DFT results

compound, symmetry, case, experiment, method, calculated band gap [eV]
Al3BAs4, "Cm, monoclinic", -, -, evGW0@r2SCAN, 1.71
AuSrAs(11-20), "P-6m2, hexagonal", 6.7 Å film, -, r2SCAN+SOC, 0.00
K2NiF4-type Ca2SiO4, I4/mmm, "(100) surface, 5.3 Å film", -, r2SCAN+D3(BJ), 2.60
Ba2AgAuAs2, P-6m2, "(11-20) surface, 4.5 Å film", -, v2-sregTM, 0.74
Ni5Sn3, Cmmm, -, -, HSE03, 0.00
Sc2Ag2SnS6, C2/m, "(010) surface, 5.6 Å film", -, HSE06, 1.91
MgSc4PdCu2, R-3m, "(11-20) surface, 11.7 Å film", -, HSE06, 0.00
ZnCu2Au(1 0 0), "I4/mmm, tetragonal", 7.5 Å film, -, HSE06, 0.00
Zn4STe3, Cm, -, -, GW (G₀W₀@PBE), 1.32
Ag3Pt2(10-11), "R-3m, rhombohedral", 9.6 Å film, -, HSE06, 0.00
AlTl2F5, "I4mm, tetragonal", -, -, DD-r2SCANH, 7.38
barium zirconate(10-10), "R-3c, rhombohedral", 3.4 Å film, "bulk BaZrO3 (Pm-3m): band gap = 4.97 eV (powder, 295 K, diffuse reflectance)", HSE06, 4.95